DFT results

1. Al3Ru2W3 (Pmm2): PET-OMat-S (machine-learned potential) (remark: without LO-TO splitting) ω_max(Γ) 370 cm^-1
2. cubic sodium metatantalate, +1.5% strain applied along the [001] axis: SevenNet-0+D3(BJ) (machine-learned potential) (remark: without LO-TO splitting) ω_max(Γ) 574 cm^-1
3. Ag3CuIn4 (Pmm2): PET-OMat-S (machine-learned potential) (remark: without LO-TO splitting) ω_max(Γ) 154 cm^-1
4. 1T-platinum ditelluride: rev-vdW-DF2 (remark: without LO-TO splitting) ω_max(Γ) 164 cm^-1
5. BiBr3Mg2Pb (P4/mmm): PBE (remark: without LO-TO splitting) ω_max(Γ) 221 cm^-1
6. As2In3P (Cmc2_1): GFN1-xTB (tight binding) (remark: without LO-TO splitting) ω_max(Γ) 335 cm^-1
7. N2S2SiV2 (P-6m2), biaxially strained by -2.4% in the (0001) plane: PBE (remark: without LO-TO splitting) ω_max(Γ) 992 cm^-1
8. AuC4CoRb4 (P-3m1): MACE-MPA-0 (machine-learned potential) (remark: without LO-TO splitting) ω_max(Γ) 1743 cm^-1
9. BaO6SrZr2 (R3m): PBEsol (remark: without LO-TO splitting) ω_max(Γ) 821 cm^-1
10. Pb3SSeTe (P3m1): LDA (remark: without LO-TO splitting) ω_max(Γ) 201 cm^-1
11. CLaSc3 (Pm-3m): MACE-MPA-0 (machine-learned potential) (remark: without LO-TO splitting) ω_max(Γ) 210 cm^-1
12. HfN4TiZr2 (Imm2): PET-MAD-S 1.6 (machine-learned potential) (remark: without LO-TO splitting) ω_max(Γ) 659 cm^-1
13. matlockite-type BaFI (P4/nmm), +0.8% strain applied along the [100] axis: PBEsol (remark: without LO-TO splitting) ω_max(Γ) 243 cm^-1
14. ClCu2I (R-3m): PET-OMat-S (machine-learned potential) (remark: without LO-TO splitting) ω_max(Γ) 171 cm^-1
15. zirconium(III) nitride (P6_3/mmc): PET-OMat-S (machine-learned potential) (remark: without LO-TO splitting) ω_max(Γ) 618 cm^-1
16. wurtzite cadmium(II) selenide, +3% strain applied along the [0001] axis: PBEsol (remark: without LO-TO splitting) ω_max(Γ) 177 cm^-1
17. Sn3S2Se4 (Cm): PET-OMat-S+D3(BJ) (machine-learned potential) (remark: without LO-TO splitting) ω_max(Γ) 295 cm^-1
18. rock salt tantalum(IV) carbide (Fm-3m): MS2 (remark: without LO-TO splitting) ω_max(Γ) 559 cm^-1
19. InN4ScY2 (R3m), biaxially strained by -3% in the (0001) plane: PBEsol (remark: without LO-TO splitting) ω_max(Γ) 620 cm^-1
20. BaCaCu2O4 (Amm2): MACE-MPA-0 (machine-learned potential) (remark: without LO-TO splitting) ω_max(Γ) 616 cm^-1
21. tungsten mononitride (P6_3mc): PET-OMAD-S (machine-learned potential) (remark: without LO-TO splitting) ω_max(Γ) 784 cm^-1
22. low quartz (silicon(IV) oxide), +1% strain applied along the [1-100] axis: PBE (remark: without LO-TO splitting) ω_max(Γ) 1131 cm^-1; vs expt.: unstrained SiO2 (P3221): highest zone-centre phonon 1157 cm⁻¹ (1.5 K, infrared reflectivity fit)
23. GeSi (P-3m1), +2.4% biaxial strain in (0001), no Poisson relaxation: PBEsol (remark: without LO-TO splitting) ω_max(Γ) 463 cm^-1; vs expt.: Si0.5Ge0.5 (diamond-type random alloy, Fd-3m): highest zone-centre phonon 490 cm⁻¹ (film, 300 K, Raman scattering)
24. zirconium orthogermanate (I-4m2), biaxially strained by +1.5% in the (110) plane: LDA (remark: without LO-TO splitting) ω_max(Γ) 735 cm^-1; vs expt.: unstrained ZrGeO4 (I41/a): highest zone-centre phonon 802 cm⁻¹ (powder, Raman spectroscopy)